Calculated properties

## HRhS2 (Pmn21), (010) biaxial strain, ε = +1%
PET-OMAD-S+D3(BJ) (machine-learned potential) results
lowest zone-centre optic mode frequency (negative when imaginary): 84.11 cm-1

## RuNi2Al2Ge (I4/mmm)
GGA-PBEsol results
polycrystalline transverse sound velocity: 2.960 km/s
elastic Debye temperature θ_D: 428.3 K

## CuZnVO4 (Cmcm)
GGA-PBEsol results
static dielectric constant κ: 16.5

## Hf3TiCN2 (I4mm)
PBEsol+DMFT results
largest persistent d-electron local moment in the paramagnet: 0.128 μB
max. instantaneous d moment: 1.501 μB
quasiparticle mass enhancement factor m*/m_b: 1.063

## In2TlAl2Sb5 (Imm2), at 1.5 GPa
PET-OMat-S (machine-learned potential) results
average volume per atom: 33.1 Å³ per atom

## V5RuGe2 (P-4m2)
LDA results
remark: doubtful: it includes the strain energy of another functional's geometry
formation energy per atom: -0.46 eV per atom

## Ba2CoAl (R3m)
BEEF-vdW results
average volume per atom: 36.0 Å³ per atom

## In7As6Sb (R3m)
GGA-PBEsol results
computed E_gap: 0.00 eV

## S (Cmcm)
optB88-vdW results
average volume per atom: 24.3 Å³ per atom
measured: S (Fddd): volume 25.78 Å³/atom (diffraction)

## ZrTi2InB (P4/mmm)
HISS results
remark: without LO-TO splitting
highest optical phonon frequency at Γ: 700 cm-1

## SrCa4S5 (C2/m)
GGA-PBEsol results
average volume per atom: 23.2 Å³ per atom

## KLuSe2 (P-3m1), (10-10) biaxial strain, ε = -2%
GGA-PBEsol results
static dielectric constant κ: 12.4

## InGa2Al3N6 (P3m1)
HSE results
formation energy per atom: -0.86 eV per atom

## Mg2BeHgZn2Te3S3 (P1)
GGA-PBEsol results
effective mass of electrons: 0.15 m_0

## BaAl2AuZn (I4mm)
GGA-PBEsol results
compression modulus: 63 GPa

## KNaYScTe4 (P2/m)
HSE results
average distance from K to its 6 nearest neighbors: 3.376 Å
average distance from Na to its 6 nearest neighbors: 3.432 Å

## ordered PbSe0.5Te0.5 (Pmm2)
GGA-PBEsol results
remark: without LO-TO splitting
highest optical phonon frequency at Γ: 87 cm-1

## ordered CaCuP0.5As0.5 (P-6m2), [1-100] axis strained uniaxially by +0.8%
r²SCAN results
lowest zone-centre optic mode frequency (negative when imaginary): 90.47 cm-1

## Cu2TeI3Br3 (P1)
r2SCAN+D3(BJ) results
mean I NN distance: 2.493 Å

## LaIr2B2N (I4/mmm), [001] axis strained uniaxially by +0.8%
HSE03 results
computed E_gap: 0.00 eV

## AlSe (Fm-3m)
AM05 results
density of states N(E) averaged over approximately E_F ± 0.4 eV: 0.420 states/eV per atom
highest Γ-point phonon frequency of the simulation cell: 176.2 cm-1

## SrCaSb2O4Cl2 (Amm2)
GGA-PBEsol results
average volume per atom: 17.6 Å³ per atom

## Sr2AgAl (Fm-3m), at the lattice parameters of Sr2AgZn
LDA results
density of states N(E) averaged over approximately E_F ± 0.2 eV: 0.719 states/eV per atom
average Fermi velocity: 4.284 10⁵ m/s

## MgPt4AgSb (P4/mmm)
PET-OMat-S (machine-learned potential) results
remark: without LO-TO splitting
highest optical phonon frequency at Γ: 247 cm-1